DFT results

- lithium niobite (LiNbO₂) (P6₃/mmc), substitutional antimony on the niobium site, sublattice concentration 1/8: AM05 calculated widest gap near the Fermi level 1.041 eV, calculated gap between filled and empty levels 0.000 eV
- Sc₅AuCu₄ (P4/mmm): optB88-vdW (remark: doubtful: it includes the strain energy of another functional's geometry) formation energy -0.45 eV per atom
- Ir₁₆NiPt (C2/m): DFT (PBEsol) bulk modulus 371 GPa
- FeCuO (P4/nmm), sheet, 2 layers: HSE06 hybrid DFT (remark: not the ground state) magnetic moment 1.38 μB per atom
- Re2SSe3 (P-1), Br substituting for Se (site 2 of 3), 1 in 18: MS-B86bl calculated widest gap near the Fermi level 1.072 eV, calculated gap between filled and empty levels 0.000 eV
- Sr₅Ga₂(1 0 0) slab (C2/c), 9.0 Å thick film: r2SCAN+D3(BJ) (remark: doubtful) work function 2.38 eV
- IrNi₂ (I4/mmm), substitutional platinum on the nickel site, sublattice concentration 1/18: PET-OMat-S (machine-learned potential) substitution energy -0.05 eV
- Y₃Pt₂Si₃ (Cmcm): DFT (PBEsol) elastic Debye temperature 363.4 K
- Ti3Co2Ga3 (P-62m): r2SCAN meta-GGA volume 14.2 Å³ per atom
- La₂Ir₃CuAl₄ (C222), substitutional gallium on the aluminum site (site 2 of 3), sublattice concentration 1/12: DFT (PBEsol) lattice constant a 5.718 Å, lattice constant b 6.254 Å, lattice constant c 10.32 Å, mean distance from the doped site to its 4 nearest neighbours 2.546 Å, change in volume per atom -0.067 %
- Pd₁₃Te₃ (Fd-3m): r2SCAN+SOC density of states within about 0.4 eV of the Fermi level 0.554 states/eV per atom
- Sn₅Te₇ (P-3m1), substitutional bromine on the tellurium site (site 1 of 4), sublattice concentration 1/21: rVV10 density of states within about 0.4 eV of the Fermi level 0.585 states/eV per atom
- CaPtAl2 (R3m), (11-20) surface, 10.8 Å film: r2SCAN meta-GGA surface energy 1.24 J/m²
- InGa₂N₂As (P3m1), neutral nitrogen antisite on the arsenic site (site 1 of 2), vs. pure elements, 48 atoms/cell: r2SCAN meta-GGA formation energy -0.62 eV
- Cs₂NaAsBr₆ (Fm-3m), neutral bromine vacancy, vs. pure elements, 30 atoms/cell: r2SCAN meta-GGA formation energy 2.27 eV
- PuRu₃C (Pm-3m): DFT (PBEsol) lattice constant a 4.107 Å; vs experiment: a = 4.136 Å (polycrystal, X-ray diffraction)